Simulation summary

Crystal	Space group	Case	Theory	Remark	Result	experiment
orthorhombic LaInO3	Pnma	(121) surface	r2SCAN	-	surface energy γ 1.2 J/m2	-
CoNi2OsRh2Pt3	No. 107	-	r2SCAN	-	ρ_calc 15.93 g/cc; E_compound − E_competing phases 23 meV atom⁻¹; cohesive energy of the solid 5.64 eV atom⁻¹; DOS at E_F 0.94 per eV per atom	-
CuAu-ordered CuAlSe2	No. 115	-	r2SCAN+rVV10	-	V/N 21 Å³/atom	CuAlSe2 (I-42d): volume = 21.54 Å³/atom (diffraction)
LiCa6Co(SeO3)8	No. 82	gap: HSE06, wavelength: 589, thickness: 500	an independent-particle absorption spectrum (r2SCAN+U, shifted to HSE06's gap)	-	calculated energy of the absorption threshold above the fundamental gap 0.28 eV; real part of the complex refractive index at 589 nm 1.81; Δn(589 nm) 0.051	-
Nd5CSe4	C2/m	(10-1) surface	r2SCAN	on (10−1), with the saddle 0.29 eV below the gas	r2SCAN activation energy for NH3 dissociation from the gas phase 0.00 eV	-
PbB2O4	No. 60	-	r2SCAN	-	calculated band gap 3.9 eV	-
NaSr3GeSe3	No. 217	-	r2SCAN	-	calculated min. direct gap 1.85 eV	-
TiNbAl2 (101)	No. 139	-	r2SCAN	-	work function 3.8 eV	-
CsCa2Cu9As5	No. 187	-	PBEsol	-	total magnetic moment per atom 0.0 μ_B/atom	-
Li3Cu(C6H4O3N)4·4H2O	No. 1	-	r2SCAN+D4	-	G 8 GPa; elastic modulus 21 GPa	-
TlZnScSe3	No. 160	-	HSE06	-	formation energy from the elements -1.2 eV atom⁻¹	-
Lu3Ni2	No. 12	-	r2SCAN	the magnetic order is undecided	total magnetic moment per atom 0.1 μ_B/atom	-
BaSnTeO6	No. 149	-	r2SCAN	-	G 41 GPa; elastic modulus 108 GPa	-
SrMnGe	No. 129	-	r2SCAN+rVV10	-	formation energy from the elements -0.6 eV atom⁻¹	-
BaInAsTe	P21/c	-	HSE06	-	calculated min. direct gap 1.08 eV; calculated band gap including spin-orbit coupling 0.85 eV	-
LiAgCdAl2S5	No. 21	-	r2SCAN+rVV10	-	total magnetic moment per atom 0.0 μ_B/atom	-